Simulation summary

When NbS2Cl2 (C2/m) (on the r2SCAN+rVV10 structure) is calculated with G0W0 and the Bethe-Salpeter equation, for the lowest exciton, which may be dark or indirect, the calculated optical gap is 2.19 eV. In experiments on it, the band gap is 1.89 eV (single crystal, 298 K, indirect, optical absorption).
We ran DFT-HSE06 on C16 Zr2Ni (I4/mcm) and found that its average volume per atom is 18.4 A^3/atom. When Zr2Ni (I4/mcm) is measured, the volume is 18.47 Å³/atom (diffraction).
We ran revTPSS on RhAs3 (Im-3) and found that its C33 is 238 GPa, its C44 is 72.6 GPa and its C66 is 72.6 GPa.
We ran DFT-HSE06 on orthorhombic Ag2SO4 and found that its length of lattice vector a is 5.828 Å, its b-axis length is 10.894 Å and its c-axis lattice parameter is 12.517 Å. Measurements on it find a = 5.82 Å (oF56, on the paper's own axes).